- WPtS2Se2 (Cm): r2SCAN+D3(BJ) formation energy from the elements -0.37 eV atom⁻¹
- tetragonal Al2HgTe4 (P-42m): PET-OMAD-S (machine-learned potential) formation energy from the elements -0.33 eV atom⁻¹
- cubic MoFeSr2Se6 (Fm-3m): DFT (PBEsol) formation energy from the elements -0.71 eV atom⁻¹
- C3H5AuFAs (P21/m): SevenNet-l3i5+D3(BJ) (machine-learned potential) formation energy from the elements -0.02 eV atom⁻¹
- tetragonal Ni2PdRhGe2 (P4mm): DFT-LDA (remark: doubtful: it includes the strain energy of another functional's geometry) formation energy from the elements -0.49 eV atom⁻¹
- orthorhombic CoWGe (Pnma): DFT (r2SCAN) formation energy from the elements 0.07 eV atom⁻¹
- trigonal Hg3Mg3S4Se2 (P3m1): PET-OMAD-S (machine-learned potential) formation energy from the elements -0.75 eV atom⁻¹
- Hf2TaW6 (C2/m): hybrid DFT (HSE06) formation energy from the elements 0.09 eV atom⁻¹
- trigonal HgCd2MgTe4 (P3m1): DFT (PBEsol) formation energy from the elements -0.42 eV atom⁻¹
- orthorhombic Co2Rh3 (Cmmm): DFT (r2SCAN) (remark: doubtful) formation energy from the elements 0.02 eV atom⁻¹
- orthorhombic PdHf5 (Cmmm): WC (remark: doubtful: it includes the strain energy of another functional's geometry) formation energy from the elements -0.16 eV atom⁻¹
- monoclinic Al2Ag8P (C2/m): DFT (PBEsol) formation energy from the elements 0.01 eV atom⁻¹
- monoclinic CuNi (C2): rSCAN (remark: doubtful: it includes the strain energy of another functional's geometry) formation energy from the elements 0.05 eV atom⁻¹
- ZnAlInS2Te2 (C2): PBEsol+D3(BJ) formation energy from the elements -0.57 eV atom⁻¹
- cubic GaZr3C (Pm-3m): MS-B86bl formation energy from the elements -0.61 eV atom⁻¹
- tetragonal Al3Co4V (P4/mmm): DFT (r2SCAN) formation energy from the elements -0.45 eV atom⁻¹
- tetragonal ordered ScW0.5Mo0.5 (P4mm): RPA@r2SCAN formation energy from the elements 0.10 eV atom⁻¹
- rhombohedral In2YAgI6 (R3): hybrid DFT (HSE06) (remark: doubtful: the cell's symmetry or starting geometry may have kept it from a lower structure) formation energy from the elements -0.98 eV atom⁻¹
- monoclinic CrBiCl6 (C2): rVV10 formation energy from the elements -1.24 eV atom⁻¹
- orthorhombic Cu6Co3TiZr2 (Cmcm): SevenNet-l3i5 (machine-learned potential) formation energy from the elements -0.16 eV atom⁻¹
- monoclinic AgNiBr6 (C2/m): rev-vdW-DF2 formation energy from the elements -0.42 eV atom⁻¹
- orthorhombic Ni4PtFe3 (Pmmm): DFT (r2SCAN) (remark: doubtful: it includes the strain energy of another functional's geometry) formation energy from the elements -0.10 eV atom⁻¹
- tetragonal Mo2W4Nb5Ta (I4mm): DFT (PBEsol) formation energy from the elements -0.09 eV atom⁻¹
- tetragonal Al2ScGaN4 (I-4m2): RPA@r2SCAN formation energy from the elements -1.19 eV atom⁻¹
- monoclinic ordered LaSi0.25Ge0.75 (Cm): hybrid DFT (HSE06) formation energy from the elements -0.92 eV atom⁻¹
- La2Ni3Pd4 (Fmmm): DFT (PBEsol) formation energy from the elements -0.50 eV atom⁻¹
- Ta2Nb3Pd (Cmmm): optB88-vdW (remark: doubtful: it includes the strain energy of another functional's geometry) formation energy from the elements -0.08 eV atom⁻¹
- tetragonal InCoFe (I4mm): DFT-LDA formation energy from the elements 0.14 eV atom⁻¹
- monoclinic BiHfBa2O6 (C2/m): DFT (r2SCAN) (remark: doubtful: it includes the strain energy of another functional's geometry) formation energy from the elements -2.83 eV atom⁻¹
- ZrB2C (R-3m): DFT (r2SCAN) formation energy from the elements -0.48 eV atom⁻¹
- rhombohedral Au2AsSe (R-3m): r2SCAN+SOC (remark: doubtful: it includes the strain energy of another functional's geometry) formation energy from the elements 0.08 eV atom⁻¹
- ε-InSe: optB86b-vdW (remark: doubtful: it includes the strain energy of another functional's geometry) formation energy from the elements -0.48 eV atom⁻¹; vs experiment: InSe (R3m): formation enthalpy = -118 kJ/mol, or -0.611 eV per atom (at 298 K)